DFT results

| compound | symmetry | theory | result | observed |
|---|---|---|---|---|
| CuTlSe | P4/nmm, No. 129 | DFT-HSE06 | calculated energy band gap 0.39 eV | CuTlSe (P4/nmm): band gap = 0.56 eV (polycrystal, doped, Arrhenius fit of Hall carrier density) |
| RaGaGeH | P3m1 | DFT-r2SCAN | net magnetic moment μ 0.00 μB per atom | - |